When TaNO (C2/m) (+0.8% biaxial strain in the (001) plane) is calculated with DFT-r2SCAN, the V/N is 13.7 Å³/atom. In the lab, unstrained TaNO (C2/m) shows a volume of 13.51 Å³/atom (diffraction). We ran DFT (LDA) on B2 VRu (Pm-3m) and found that its average DOS within approximately ±0.2 eV of the Fermi level is 1.505 states/eV per atom and its avg. Fermi velocity vF is 3.127 10⁵ m/s. When rhombohedral Na2TaNbO6 (R3) is calculated with DFT-r2SCAN, the heat of formation is -2.82 eV/atom. We ran PET-OMat-S (machine-learned potential) on orthorhombic WMo2 (Fmmm) (+4.5% uniaxial strain along [001]) and found that its strain energy is 28.64 meV per atom and its stress along the uniaxial loading direction (positive for tension) is 12.72 GPa. When orthorhombic BaSi6N8 (Imm2) (+0.5% biaxial strain in the (100) plane) is calculated with HSE06@PBE, the calculated min. direct gap is 4.975 eV. We ran DFT (LDA) on monoclinic AgCrHfS4 (P2/m) (+1.6% uniaxial strain along [100]) and found that its maximum local spin moment is 2.632 μ_B. When rhombohedral CdHfBi2 (R-3m) is calculated with PET-OMat-S (machine-learned potential), the lowest zone-centre optic mode frequency (negative when imaginary) is 12.66 1/cm. When orthorhombic Zn3S2Se (Imm2) is calculated with DFT-PBEsol, the Debye characteristic temperature from elastic data is 323.9 K. When trigonal GaAl2AsSb2 (P3m1) (-0.75% biaxial strain in the (0001) plane) is calculated with SevenNet-0 (machine-learned potential) (remark: without LO-TO splitting), the highest phonon wavenumber at q = 0 (without LO–TO splitting) is 317 1/cm. We ran DFT-PBEsol on tetragonal TlRbPb2I6 (P4/mmm) and found that its heat of formation is -0.86 eV/atom. When tetragonal SnGeSi6 (P-42m) (at 0.5 GPa) is calculated with PBE0@PBE, the calculated min. direct gap is 1.247 eV. When monoclinic AlGaPAs (Pm) is calculated with DFT-PBE, the calculated min. direct gap is 1.446 eV. We ran PET-OMat-S (machine-learned potential) on trigonal Te (P3121) and found that its V/N is 35.2 Å³/atom. As measured, it has a volume of 33.94 Å³/atom (diffraction). When monoclinic CsBiO2 (C2/c) is calculated with DFT-PBE, the density ρ is 5.912 g cm⁻³, the mean NN distance is 2.329 angstrom, the a-axis lattice constant is 8.469 angstrom, the b lattice parameter is 9.773 angstrom, the c is 6.088 angstrom and the lattice angle β of the conventional cell is 123.5 °. We ran DFT-PBEsol on La2ScAlO6 (I4/m) and found that its density ρ is 6.246 g cm⁻³, its mean NN distance is 2.030 angstrom, its a-axis lattice constant is 5.494 angstrom, its c is 7.852 angstrom and its mean La-site bond distance (CN = 4) is 2.470 angstrom. We ran GW (G₀W₀@PBE) on HfO2 (P-3m1) (+1.8% shear strain between [11-20] and [0001]) and found that its calculated bandgap energy is 6.36 eV. Measurements on unstrained HfO2 (amorphous) find a band gap of 5.7 eV (electron energy loss spectroscopy). When trigonal ZrW2N3 (P-3m1) is calculated with DFT-PBEsol, the density ρ is 13.18 g cm⁻³, the mean NN distance is 2.157 angstrom, the a-axis lattice constant is 3.092 angstrom, the c is 7.624 angstrom and the mean W-site bond distance (CN = 6) is 2.171 angstrom. When HfZrCN (P3m1) is calculated with DFT-r2SCAN (remark: doubtful: it includes the strain energy of another functional's geometry), the heat of formation is -1.42 eV/atom. When AgCuAu2Sn2 (Immm) is calculated with PET-OMat-S (machine-learned potential), the V/N is 19.8 Å³/atom. We ran MACE-MPA-0 (machine-learned potential) on VNiSi4 (R-3m) and found that its polycrystalline shear modulus in the Voigt-Reuss-Hill approximation is 57.21 GPa, its Hill-averaged Young's modulus is 146.3 GPa, its elastic modulus C11 is 176.9 GPa, its elastic modulus C12 is 92.61 GPa, its elastic modulus C13 is 68.26 GPa and its elastic modulus C33 is 179.0 GPa. We ran PET-OMat-S (machine-learned potential) on orthorhombic ZrVSiGe (Pmm2) and found that its incompressibility is 118 GPa. We ran DFT-r2SCAN on calcite-type InBO3 (R-3c) (-1.5% biaxial strain in the (10-10) plane) and found that its c is 15.28 angstrom, its density ρ is 5.571 g cm⁻³, its mean NN distance is 1.530 angstrom, its minimum first-shell distance around O is 1.374 angstrom, its maximum distance from O to its first-shell neighbors is 1.377 angstrom and its strain component in the direction normal to (10-10) is 1.268 %. As measured, unstrained InBO3 (calcite type, R-3c) has a = 4.823, c = 15.456 Å. When InSb (Cmcm) is calculated with optB88-vdW, the average DOS within approximately ±0.4 eV of the Fermi level is 0.437 states/eV per atom and the total energy with respect to the P4/mmm structure is -105.8 meV per atom. When rhombohedral ZnSiN2 (R3m) (+1.5% biaxial strain in the (0001) plane, other dimensions held) is calculated with rSCAN, the calculated min. direct gap is 0.840 eV.